We ran DFT (r2SCAN) on SrSe₄Br₆ [P1̄, no. 2] and found that its r2SCAN Eg w/o SOC is 1.77 eV. When C₁₂H₂₈N₁₂O₂ [P1̄, no. 2] is calculated with DFT (r2SCAN), the r2SCAN Eg w/o SOC is 2.32 eV. We ran DFT (r2SCAN) on C₁₀H₇N₃O₅Zn [Cc, no. 9] and found that its r2SCAN Eg w/o SOC is 3.70 eV. We ran DFT (r2SCAN) on Zr₂BeCaN₄ [Cmcm, no. 63] and found that its r2SCAN Eg w/o SOC is 0.87 eV. We ran DFT (r2SCAN) on Hg₂Ag₂KF₇ [Imm2, no. 44] and found that its r2SCAN Eg w/o SOC is 0.79 eV. When Th3P4 [I-43d] is calculated with DFT (r2SCAN), the r2SCAN Eg w/o SOC is 0.53 eV. Experimentally, Th3P4 (I-43d) has a band gap of 0.44 eV (experimental value quoted from Schoenes et al.). We ran DFT (r2SCAN) on Hf₇Cu₄S₁₆ [R3m, no. 160] and found that its r2SCAN Eg w/o SOC is 0.55 eV. We ran DFT (r2SCAN) on Sr4Hf3O10 [I4/mmm] and found that its r2SCAN Eg w/o SOC is 4.30 eV. When C₁₆H₁₆N₂ [Cc, no. 9] is calculated with DFT (r2SCAN), the r2SCAN Eg w/o SOC is 3.03 eV. When LaRbF₄ [P4/mmm, no. 123] is calculated with DFT (r2SCAN), the r2SCAN Eg w/o SOC is 7.04 eV. We ran DFT (r2SCAN) on C10H9NO6Zn [P-1] and found that its r2SCAN Eg w/o SOC is 3.60 eV. When ClO₂SbF₆ [P2/c, no. 13] is calculated with DFT (r2SCAN), the r2SCAN Eg w/o SOC is 2.70 eV. We ran DFT (r2SCAN) on C8H2Ag5N5O9 [P-1] and found that its r2SCAN Eg w/o SOC is 1.89 eV. We ran DFT (r2SCAN) on LiScS2 [R-3m] and found that its r2SCAN Eg w/o SOC is 1.87 eV. We ran DFT (r2SCAN) on GaBiTe [Cm, no. 8] and found that its r2SCAN Eg w/o SOC is 1.24 eV. We ran DFT (r2SCAN) on BeK₂F₄ [Pnma, no. 62] and found that its r2SCAN Eg w/o SOC is 8.12 eV. When BiInSe3 [Pnma] is calculated with DFT (r2SCAN), the r2SCAN Eg w/o SOC is 1.41 eV. Measurements on BiInSe3 (alloy, R-3m) find a band gap of 0.85 eV (film, optical). When ScCo₂La₃O₉ [P3̄m1, no. 164] is calculated with DFT (r2SCAN), the r2SCAN Eg w/o SOC is 1.56 eV. We ran DFT (r2SCAN) on β-USrO₄ and found that its r2SCAN Eg w/o SOC is 2.34 eV. We ran DFT (r2SCAN) on C₁₀H₁₂N₂ [Cc, no. 9] and found that its r2SCAN Eg w/o SOC is 2.95 eV. We ran DFT (r2SCAN) on ordered Hg₀.₅Cd₀.₅Te [Cm, no. 8] and found that its r2SCAN Eg w/o SOC is 0.35 eV. When CuBi₃O₆ [P2/m, no. 10] is calculated with DFT (r2SCAN), the r2SCAN Eg w/o SOC is 0.73 eV. When NbMg₂AcN₄ [Pmn2₁, no. 31] is calculated with DFT (r2SCAN), the r2SCAN Eg w/o SOC is 2.48 eV. When langbeinite-type K₂Ca₂S₃O₁₂ [P2₁3, no. 198] is calculated with DFT (r2SCAN), the r2SCAN Eg w/o SOC is 6.11 eV. When C₁₂H₁₈O₂ [P1̄, no. 2] is calculated with DFT (r2SCAN), the r2SCAN Eg w/o SOC is 3.44 eV. When ThCeN₂Te [I4mm, no. 107] is calculated with DFT (r2SCAN), the r2SCAN Eg w/o SOC is 0.89 eV. We ran DFT (r2SCAN) on TlPO4 [Cmcm] and found that its r2SCAN Eg w/o SOC is 1.43 eV. When AsI₃ [P3̄1m, no. 162] is calculated with DFT (r2SCAN), the r2SCAN Eg w/o SOC is 2.13 eV. Measurements on AsI3 (R-3) find a band gap of 2.08 eV (293 K, indirect, optical absorption). When Nb₄OTe₉I₄ [C2/c, no. 15] is calculated with DFT (r2SCAN), the r2SCAN Eg w/o SOC is 0.40 eV. When InSI [P2₁/c, no. 14] is calculated with DFT (r2SCAN), the r2SCAN Eg w/o SOC is 2.41 eV. When ReBa₂TlO₆ [R3̄, no. 148] is calculated with DFT (r2SCAN), the r2SCAN Eg w/o SOC is 1.67 eV. We ran DFT (r2SCAN) on TiGa₂F₈ [C2/m, no. 12] and found that its r2SCAN Eg w/o SOC is 2.24 eV.